Simulation summary

Compound	Space group	Case	Theory	Volume [Å³/atom]	lab value
Cu$_2$GaZr	Fm-3m	-	SevenNet-0 (machine-learned potential)	15.3	-
Ag$_3$Sc$_2$	I4/mmm	-	r²SCAN+D3(BJ)-ATM+SOC	18.9	-
Cu2CoSnSe4	I-42m	-	GGA-PBEsol	21.7	volume 22.72 Å³/atom (diffraction)
AlIn$_2$N$_5$Sc$_2$	R3m	P = 8 GPa	r²SCAN	10.9	-